| crystal | symmetry | system | functional | remark | result | measured |
|---|---|---|---|---|---|---|
| lead(II) titanate | I4/mcm | - | PBE | - | highest zone-centre vibration of the computed cell 759.5 cm⁻¹ | - |
| TeMoO₆ | P4/n | in the WMoO₆ lattice | SevenNet-l3i5 (machine-learned potential) | - | highest zone-centre vibration of the computed cell 865.3 cm⁻¹ | - |
| BaSrZrTiO₆ | P4₂/mmc | - | MACE-MPA-0 (machine-learned potential) | - | highest zone-centre vibration of the computed cell 773.5 cm⁻¹; energy relative to the F-43m order -1.072 meV/atom | - |
| cubic perovskite potassium trifluoronickelate | - | (001) in-plane biaxial strain of +3% | SevenNet-l3i5 (machine-learned potential) | - | highest zone-centre vibration of the computed cell 469.7 cm⁻¹; energy relative to the unstrained cell 10.72 meV/atom; mean in-plane stress, positive in tension 4.023 GPa | - |
| CaCdO2 | Pmma | on the lattice of CaPbO2 | PBEsol | - | highest zone-centre vibration of the computed cell 325.6 cm⁻¹ | - |
| silver gallium disulfide | Pmn2₁ | in the InGaS₂ lattice | PET-MAD-S 1.6 (machine-learned potential) | - | highest zone-centre vibration of the computed cell 436.1 cm⁻¹ | - |
| rhombohedral sodium metaniobate | R3c | - | PBE | - | highest zone-centre vibration of the computed cell 882.6 cm⁻¹ | - |
| GeHfO₄ | P-3m1 | P3m1 configuration, 38% heteroatomic pairs | PBEsol | - | highest zone-centre vibration of the computed cell 1049 cm⁻¹; energy relative to the P-6m2 order 64.08 meV/atom | - |
| SnSi₃O₈ | Imm2 | - | rigid-ion Morse (force field) | - | highest zone-centre vibration of the computed cell 1040 cm⁻¹; energy relative to the Cmmm order 6.146 meV/atom | - |
| LiPdGa₂ | Pm-3m | - | SevenNet-l3i5 (machine-learned potential) | - | highest zone-centre vibration of the computed cell 352.1 cm⁻¹; energy relative to the Fm-3m order 37.35 meV/atom | - |
| CaMgCrO₄ | Fmm2 | - | SevenNet-0 (machine-learned potential) | not the ground state | highest zone-centre vibration of the computed cell 650.6 cm⁻¹ | - |
| WMoO6 | C2/m | - | PBEsol | - | highest zone-centre vibration of the computed cell 1017 cm⁻¹ | - |
| gallium orthoniobate | Cmmm | - | PBEsol | - | highest zone-centre vibration of the computed cell 797.3 cm⁻¹; hole mass (harmonic mean over directions) 1.737 m_e | - |
| nickel | I4/mmm | - | PBE | - | highest zone-centre vibration of the computed cell 287.5 cm⁻¹; largest spin moment on one atom 0.132 μB | Ni (Fm-3m): ordered moment 0.62 μB (for Ni, neutron scattering) |
| AgSi₄ | Fmmm | - | PET-OMAD-S (machine-learned potential) | - | highest zone-centre vibration of the computed cell 440.3 cm⁻¹ | - |
| ZrCoAs | P-42m | - | SevenNet-0 (machine-learned potential) | - | highest zone-centre vibration of the computed cell 235.8 cm⁻¹; energy relative to the F-43m order 279.0 meV/atom | - |
| TiSiO4 | F-43m | - | PBE | - | highest zone-centre vibration of the computed cell 1120 cm⁻¹ | - |
| MgO | - | sheet | PBE | - | highest zone-centre vibration of the computed cell 633.8 cm⁻¹ | - |
| MgMnTe₂ | P-4m2 | +2.4% axial strain along [001] at fixed cross-section | PBE | - | highest zone-centre vibration of the computed cell 245.7 cm⁻¹; largest spin moment on one atom 4.205 μB; energy relative to the unstrained cell 2.654 meV/atom; uniaxial stress, positive in tension 1.080 GPa | - |
| SnPb₃SSe₂Te | Fmmm | - | PET-OMat-S (machine-learned potential) | - | highest zone-centre vibration of the computed cell 159.1 cm⁻¹; energy relative to the Pmmm order 3.454 meV/atom | - |
| HfZrS3O | Immm | Imm2 order with 57% unlike pairs | MACE-MPA-0 (machine-learned potential) | - | highest zone-centre vibration of the computed cell 442.6 cm⁻¹; energy relative to the Amm2 order 109.7 meV/atom | - |
| AgNbO3 | R3c | - | PBEsol | - | highest zone-centre vibration of the computed cell 866.0 cm⁻¹ | - |
| SrYCoO₄ | Cmmm | Amm2 configuration, 67% heteroatomic pairs | MACE-MPA-0 (machine-learned potential) | - | highest zone-centre vibration of the computed cell 471.5 cm⁻¹; energy relative to the I4mm order -10.76 meV/atom | - |
| Co2NiPtGe2Si2 | I4mm | - | MACE-MPA-0 (machine-learned potential) | - | highest zone-centre vibration of the computed cell 287.5 cm⁻¹ | - |